Calculated properties

- L12 ScAl3: DFT (r2SCAN) G-modulus 80 GPa, elastic modulus 188 GPa; vs expt.: shear modulus = 68.4 GPa (polycrystal, ultrasonic pulse echo), Young's modulus = 166 GPa (295 K)
- Lu(SeO3)F [P-1]: DFT (r2SCAN) G-modulus 29 GPa, elastic modulus 70 GPa
- Sc8As4Se3 [C2/m, No. 12]: DFT (r2SCAN) G-modulus 54 GPa, elastic modulus 132 GPa
- ZrGeSi [C2/c, No. 15]: DFT (r2SCAN) G-modulus 95 GPa, elastic modulus 228 GPa
- LaPdZnSi2 [I-4m2, No. 119]: DFT (r2SCAN) G-modulus 67 GPa, elastic modulus 167 GPa
- Zr2Ga3 [Fdd2, No. 43]: DFT (r2SCAN) G-modulus 75 GPa, elastic modulus 187 GPa
- FeCo6Al5 [Cmmm, No. 65]: DFT (r2SCAN) G-modulus 122 GPa, elastic modulus 298 GPa
- Y2CSe [R-3m]: DFT (r2SCAN) G-modulus 73 GPa, elastic modulus 178 GPa
- PbGeO3 [R-3, No. 148]: r²SCAN+rVV10 G-modulus 32 GPa, elastic modulus 79 GPa
- V4Ru5Zn [R-3m, No. 166]: DFT (r2SCAN) G-modulus 112 GPa, elastic modulus 292 GPa
- Hf3AlC [Cmcm, No. 63]: DFT (r2SCAN) G-modulus 109 GPa, elastic modulus 264 GPa
- 1T-TiTe2: r²SCAN+D4 G-modulus 19 GPa, elastic modulus 46 GPa
- SrZnV(PO4)2 [P-1]: r²SCAN+U G-modulus 45 GPa, elastic modulus 115 GPa
- Mg3SiO5 [P63mc]: DFT (r2SCAN) G-modulus 60 GPa, elastic modulus 157 GPa
- AgGaSnS4 [I-4, No. 82]: r²SCAN+rVV10 G-modulus 16 GPa, elastic modulus 43 GPa
- monoclinic ScOF [P21/c, No. 14]: DFT (r2SCAN) G-modulus 69 GPa, elastic modulus 181 GPa